{"compound": "ordered In0.5Ga0.5Se", "space_group": "R3m, rhombohedral", "system": "two-dimensional crystal, 2-layer stack", "method": "BLYP+D3(BJ)", "cleaving energy [J/m^2]": 0.61}
{"compound": "Li3TlSe3", "space_group": "Pm-3m, cubic", "method": "DFT-PBE", "formation energy [eV atom⁻¹]": -0.70}
{"compound": "PdNiSi4", "space_group": "R-3m, rhombohedral", "method": "WC", "D(E) averaged from about 0.4 eV below to about 0.4 eV above EF [states/eV per atom]": 0.321}
{"compound": "Na2MgSeS", "space_group": "I212121, orthorhombic", "method": "DFT (LDA)", "remark": "doubtful: it includes the strain energy of another functional's geometry", "ΔE_mix vs. P-4m2 Na2MgSe2 and P-4m2 Na2MgS2 [meV per atom]": 0.109}
{"compound": "GeBi2Te4", "space_group": "R3m, rhombohedral", "method": "rev-vdW-DF2", "remark": "doubtful: the gap is so narrow that the bands may be inverted", "me* [m_0]": 0.12}
{"compound": "B4 magnesium selenide", "system": "neutral Se vacancy (V(Se)), magnesium-rich, 36 atoms/cell", "method": "DFT-PBEsol", "E_f [eV]": 1.47}
{"compound": "Sr2FeO3Cl", "space_group": "P4/nmm", "system": "(100) surface, 9.7 Å film", "method": "DFT-PBEsol", "remark": "not the ground state", "D(E) averaged from about 0.2 eV below to about 0.2 eV above EF [states/eV per atom]": 0.215, "spin polarisation of the electronic states near the Fermi level [%]": -61.82}
{"compound": "(010)-oriented TiTa3NbC5 surface", "space_group": "Imm2, orthorhombic", "system": "slab thickness = 8.9 Å", "method": "DFT-PBE", "γ_surf [J/m^2]": 1.50}
{"compound": "MgZnSiO4", "space_group": "Imma", "method": "HSE06@PBE", "calculated largest Eg near the Fermi energy [eV]": 4.777, "calculated ε(lowest unoccupied) − ε(highest occupied) [eV]": 4.777}
{"compound": "PbFCl-type yttrium oxychloride", "method": "revPBE", "remark": "doubtful: it includes the strain energy of another functional's geometry", "formation energy [eV atom⁻¹]": -2.94, "observed": "formation enthalpy = -1020 kJ/mol (powder, 298 K, oxide melt drop solution calorimetry)"}
{"compound": "thenardite (Na2SO4)", "space_group": "Fddd", "system": "(010) surface, 7.3 Å film", "method": "MACE-MPA-0 (machine-learned potential)", "γ_surf [J/m^2]": 0.50}
{"compound": "MnFe", "space_group": "Pm-3m", "system": "(110) surface, 5.9 Å film", "method": "DFT (LDA)", "vacuum work function [eV]": 5.01}
{"compound": "InGaAsBi", "space_group": "Pmm2", "system": "neutral In-on-Bi antisite, under +2.4% of biaxial strain in the (100) plane ({100} on the underlying tetragonal axes), 32-atom cell", "method": "DFT-PBE", "average outward relaxation of the first-neighbor shell around the defect [Å]": -0.086, "maximum host-atom displacement Δr_max [Å]": 0.384}
{"compound": "SnSeTe", "space_group": "P3m1", "system": "sheet, 4 layers", "method": "PBE+D3(BJ)", "nearest-neighbor distance averaged over all atoms [Å]": 2.842, "thickness t measured between outermost atomic centres [Å]": 21.32, "average spacing between adjacent layers [Å]": 5.977}
{"compound": "(111)-oriented AuBi2 surface", "space_group": "Fm-3m, cubic", "system": "slab thickness = 12.3 Å", "method": "DFT-PBEsol", "vacuum work function [eV]": 4.11}
{"compound": "orpiment (As2S3)", "space_group": "P21/c", "system": "sheet, 1 layer", "method": "HSE06@PBE", "conduction band minimum below the vacuum level [eV]": 3.29}
{"compound": "beta-cristobalite silica", "space_group": "I-42d, tetragonal", "system": "substitutional Al on the Si site (Al(Si)), 1-in-8 doping, with +1% equibiaxial strain parallel to (001)", "method": "PBEsol+D3", "calculated largest Eg near the Fermi energy [eV]": 6.300, "calculated ε(lowest unoccupied) − ε(highest occupied) [eV]": 0.000, "observed": "undoped SiO2 (amorphous, fused silica): band gap = 9.0 eV (298 K)"}
{"compound": "RhCo", "system": "film, in (100) orientation,, ~8 Å thick ({0001} of the parent hexagonal lattice), outermost Co replaced by Ru", "method": "DFT-r2SCAN", "D(E) averaged from about 0.2 eV below to about 0.2 eV above EF [states/eV per atom]": 1.233, "spin polarisation of the electronic states near the Fermi level [%]": 2.87, "maximum site-projected spin moment [μ_B]": 2.079}
{"compound": "(11-20)-oriented FeNiAs4 surface", "space_group": "R-3m, rhombohedral", "system": "slab thickness = 6.1 Å", "method": "RPBE", "remark": "doubtful: it includes the strain energy of another functional's geometry", "γ_surf [J/m^2]": 0.33}
{"compound": "(11-20)-oriented CoCuSn2 surface", "space_group": "P-3m1, trigonal", "system": "slab thickness = 6.0 Å", "method": "DFT-PBEsol", "D(E) averaged from about 0.2 eV below to about 0.2 eV above EF [states/eV per atom]": 0.755}
{"compound": "(100)-oriented AgCuNiSn surface", "space_group": "Pmn21, orthorhombic", "system": "slab thickness = 4.5 Å", "method": "DFT (LDA)", "remark": "doubtful: it includes the strain energy of another functional's geometry", "γ_surf [J/m^2]": 1.30}
{"compound": "(110)-oriented Ba2AgSb surface", "space_group": "Fm-3m, cubic", "system": "slab thickness = 5.8 Å", "method": "DFT-PBE", "remark": "doubtful: it includes the strain energy of another functional's geometry", "γ_surf [J/m^2]": 0.39}
{"compound": "Ba3Hf2SnO9", "space_group": "P4/mmm, tetragonal", "system": "substitutional N on the O site (N(O)) (site 2 of 4), 5.56% N doping", "method": "DFT-PBEsol", "calculated largest Eg near the Fermi energy [eV]": 2.066, "calculated ε(lowest unoccupied) − ε(highest occupied) [eV]": 0.000}
{"compound": "titanium dioxide(B)", "system": "(001) surface plane, slab thickness = 12.5 Å", "method": "DFT-PBEsol", "conduction band minimum below the vacuum level [eV]": 4.43, "observed": "TiO2 (phase not stated): electron affinity = 4 eV"}
{"compound": "In2GaP3", "space_group": "P3m1, trigonal", "system": "neutral P vacancy (V(P)) (next to 1 Ga and 3 In), 24-atom supercell, elemental reference states", "method": "PBEsol+D3(BJ)", "remark": "doubtful: it includes the strain energy of another functional's geometry", "E_f [eV]": 2.66}
{"compound": "(110)-oriented tin monosulfide surface", "space_group": "Pnma, orthorhombic", "system": "slab thickness = 5.6 Å", "method": "DFT-PBEsol", "conduction band minimum below the vacuum level [eV]": 4.33, "observed": "SnS (Pnma): electron affinity = 3.65 eV (single crystal, 300 K, XPS and IPES)"}
{"compound": "ordered Al0.5Ga0.5N", "space_group": "P3m1, trigonal", "system": "neutral interstitial Cu atom (Cu(i)), 36 atoms per supercell", "method": "DFT-PBE", "maximum host-atom displacement Δr_max [Å]": 0.146}
{"compound": "MgZn2O3", "space_group": "P3m1, trigonal", "system": "substitutional N on the O site (N(O)) (next to 3 Mg and 1 Zn), 16.7% N doping", "method": "DFT-PBE", "total spin moment ms of the cell [μ_B]": 0.951, "maximum site-projected spin moment [μ_B]": 0.603}
{"compound": "Ge2CO2", "space_group": "I-4m2, tetragonal", "system": "two-dimensional crystal, 5-layer stack", "method": "PBEsol+D3(BJ)", "conduction band minimum below the vacuum level [eV]": 5.91}
{"compound": "(10-11)-oriented PtNi2 surface", "space_group": "P-3m1, trigonal", "system": "slab thickness = 6.4 Å", "method": "SevenNet-l3i5 (machine-learned potential)", "γ_surf [J/m^2]": 2.08}
{"compound": "γ-indium monoselenide", "space_group": "R3m, rhombohedral", "system": "two-dimensional crystal, 2-layer stack", "method": "PBE+D3", "conduction band minimum below the vacuum level [eV]": 4.69, "observed": "InSe (layered, R3m): electron affinity = 4.45 eV (few layers)"}
{"compound": "ordered CdTe0.25S0.75", "space_group": "Pm-3m, cubic", "method": "DFT-r2SCAN", "mass density [g/cm^3]": 6.224, "nearest-neighbor distance averaged over all atoms [Å]": 2.821, "a [Å]": 5.643, "mean bond length at the Te site for 6-fold coordination [Å]": 2.821, "mean bond length at the S site for 6-fold coordination [Å]": 2.821}